Computed values

At the HSE06 level, a sheet of WS2 shows a theoretical E$_{g}$ of 2.47 eV.

According to WC, Mg6ZnO7 [R-3m] has a theoretical E$_{g}$ of 3.58 eV.

According to LAK, Ba3HfTi2O9 [Pmm2] (+0.8% biaxial strain in the (001) plane) has a theoretical E$_{g}$ of 2.68 eV.

At the HSE06@PBE level, Ga2BAl3N6 [P31m] (+2% biaxial strain in the (0001) plane, other dimensions held) shows a theoretical E$_{g}$ of 4.33 eV.

According to HSE06@PBE, h-MgO [P63/mmc] (+2.25% uniaxial strain along [0001]) has a theoretical E$_{g}$ of 4.75 eV. In experiments on unstrained MgO (phase not stated), the band gap is 7.8 eV (bulk value, approximate).

According to PBE0, ordered CuGa$_{0.5}$Al$_{0.5}$O$_{2}$ [P$\bar{3}$m1] has a theoretical E$_{g}$ of 3.62 eV. Measurements on CuGa0.5Al0.5O2 (alloy, R-3m) find a band gap of 2.84 eV (optical absorption).

According to HSE06@PBE, ordered Ge$_{0.25}$Si$_{0.75}$O$_{2}$ [P321] (P321 site ordering, fraction of unlike pairs = 50%) has a theoretical E$_{g}$ of 6.71 eV.

At the vdW-DF2 level, O1-NiO$_{2}$ [P$\bar{3}$m1] shows a theoretical E$_{g}$ of 0.67 eV.